Calculated properties

1. hexagonal Cs4CdSe3 (P-6, no. 174): r2SCAN meta-GGA E_form -1.18 eV per atom
2. rhombohedral Sr2NI (R-3m, no. 166): r2SCAN+rVV10 E_form -1.35 eV per atom
3. tetragonal Mn3Al (I4/mmm, no. 139): r2SCAN meta-GGA E_form -0.19 eV per atom
4. monoclinic NaMnB2O5 (C2/c, no. 15): r2SCAN+U E_form -2.43 eV per atom
5. monoclinic GeNb2Te4 (P2_1/c, no. 14): r2SCAN meta-GGA E_form -0.55 eV per atom
6. tetragonal Gd2RhTl8 (P4/mmm, no. 123): r2SCAN meta-GGA E_form -0.24 eV per atom
7. orthorhombic LaBiAl2O6 (Imm2, no. 44): HSE06 hybrid DFT E_form -2.75 eV per atom
8. monoclinic Na3MnI2Cl3 (P2/m, no. 10): r2SCAN+U E_form -1.64 eV per atom
9. orthorhombic SbSeBr (Pnma, no. 62): r2SCAN+rVV10 E_form -0.49 eV per atom
10. monoclinic LiBr·H2O (P2, no. 3): r2SCAN+D4 E_form -1.34 eV per atom [lab value: LiH2BrO (Cmcm): formation enthalpy = -662.4 kJ/mol (powder, 298.15 K, National Bureau of Standards evaluation of thermochemical measurements)]
11. orthorhombic Ag2CuNbSe4 (I222, no. 23): r2SCAN meta-GGA E_form -0.51 eV per atom
12. hexagonal KNiCl3 (P6_3/mmc, no. 194): r2SCAN+rVV10 E_form -1.60 eV per atom